[r2SCAN+U] layered LiMnO2: formation energy of a surface O vacancy = 4.00 eV
[r2SCAN+U] double perovskite Ba2NiWO6, element: O, face: (1 0 0): formation energy of a surface O vacancy = 4.99 eV
[DFT-r2SCAN] WSi15C16 (space group Cm, no. 8): mass per unit volume = 3.91 g/cm3, formation energy with respect to competing phases = 133 meV/atom, cohesive energy = 6.40 eV per atom
[r2SCAN+rVV10] TaSe4 (space group C2/c): mass per unit volume = 6.86 g/cm3, formation energy with respect to competing phases = 42 meV/atom, cohesive energy = 4.40 eV per atom, DOS at E_F = 0.21 per eV per atom
[DFT-PBEsol] CuPSe (space group Pnma, no. 62): mass per unit volume = 5.07 g/cm3, formation energy with respect to competing phases = 6 meV/atom, DOS at E_F = 0.24 per eV per atom
[a hybrid's calculation of manganese's light (HSE06 ΔSCF on r2SCAN+U's structure, scaled to measurement)] Sr3WO6 (space group P21/c): luminescence energy of divalent manganese = 2.064 eV
[DFT-r2SCAN] Nd2Ir (space group Pnma, no. 62), (010) surface: E_vac − E_F = 2.73 eV
[DFT-r2SCAN] FeRu16Si15 (space group Fm-3m): maximum local moment m_max = 3.34 μB, magnetisation μ_0M = 0.00 T, magnitude of the spin polarisation P at the Fermi energy = 0.00 %, energy of the lowest non-ferromagnetic order relative to the ferromagnetic state = -44 meV per magnetic atom
[DFT-r2SCAN] CaMg11Pd (space group C2/m, no. 12), V_Ca^× defect: change in net spin moment caused by a single vacancy = 0.00 μB
[DFT-HSE06] YAg3Cl6 (space group R-3, no. 148): calculated energy gap = 4.42 eV
[G0W0 with spin-orbit coupling] TlBF4 (space group Pnma, no. 62): calculated energy gap = 9.04 eV
[DFT-r2SCAN] CaFe2O4-type BaHo2O4: formation energy = -3.63 eV per atom
[r2SCAN+D4] 2H-TaS2 (space group P6_3/mmc, no. 194), (0001) surface: surface energy = 0.15 J m⁻²
[DFT-r2SCAN] Zr6ON2 (space group Pnnm, no. 58), face: (1 0 0): surface energy of the most stable (100) termination = 1.81 J m⁻², electron work function ϕ of the (100) facet in its energetically favoured termination = 4.01 eV
[DFT-HSE06] BiO2 (space group C2/c): calculated direct band gap = 2.35 eV, calculated band gap in the presence of spin-orbit coupling = 2.22 eV, mass per unit volume = 8.95 g/cm3, formation energy with respect to competing phases = 28 meV/atom [lab value: optical gap 2.0 eV (monoclinic, powder, UV-Vis diffuse reflectance)]
[DFT-r2SCAN] GeSi2O6 (space group Ibam, no. 72), (110) surface: surface energy = 0.62 J m⁻²
[DFT-r2SCAN] Pd2Cu13 (space group P-1, no. 2), (113) surface: surface energy = 1.53 J m⁻²
[HSEsol] Si2BP (space group I-42d, no. 122): atomic volume = 14.9 Å³/atom
[r2SCAN+U] Lu15Cu16WO48 (space group Cm, no. 8): formation energy = -2.22 eV per atom
[r2SCAN+rVV10] BaTm2Te4 (space group Pnma, no. 62), (100) surface (remark: 4f levels left out): valence band maximum below the vacuum level = 4.45 eV
[DFT-HSE06] SrO3 (space group Aea2, no. 41): calculated direct band gap = 4.46 eV, calculated band gap in the presence of spin-orbit coupling = 4.46 eV
[DD-r2SCANH] Ho3GaO6 (space group Cmc2_1, no. 36) (remark: 4f levels left out): calculated energy gap = 6.50 eV
[DFT-r2SCAN] SnC6P2H18Cl4 (space group P2_1/c, no. 14), (100) surface: surface energy = 0.04 J m⁻²
[r2SCAN+rVV10] Sc6O (space group P-31m, no. 162), (2-1-11) surface: surface energy = 1.36 J m⁻²
[r2SCAN+rVV10] RbSeS4 (space group P-1): atomic volume = 27.9 Å³/atom
[DFT-r2SCAN] Zr3Al (space group Pm-3m): mass per unit volume = 5.95 g/cm3, cohesive energy = 5.48 eV per atom, DOS at E_F = 0.682 per eV per atom [lab value: density 5.971 g/cm³ (X-ray density)]
[DFT-r2SCAN] LiGdCu2Sb2 (space group P3m1, no. 156): K_0 = 71 GPa
[DFT-r2SCAN] Y15AlGe16O56 (space group Cm, no. 8): formation energy = -2.82 eV per atom
[HSEsol] Zn8Ge8Sb15N (space group C2, no. 5) (remark: without spin-orbit coupling): calculated energy gap = 0.21 eV
[DFT-r2SCAN] CsMn2P2 (space group I4/mmm, no. 139): mass per unit volume = 4.15 g/cm3, formation energy with respect to competing phases = -26 meV/atom, cohesive energy = 3.47 eV per atom, DOS at E_F = 0.76 per eV per atom
[RPBE] La2O (space group P4/mmm, no. 123), (001) surface: adsorption energy of atomic nitrogen at the GGA-RPBE level = -2.42 eV
[DFT-r2SCAN] Ba2DyCu2CoO7 (space group Ima2): formation energy = -2.18 eV per atom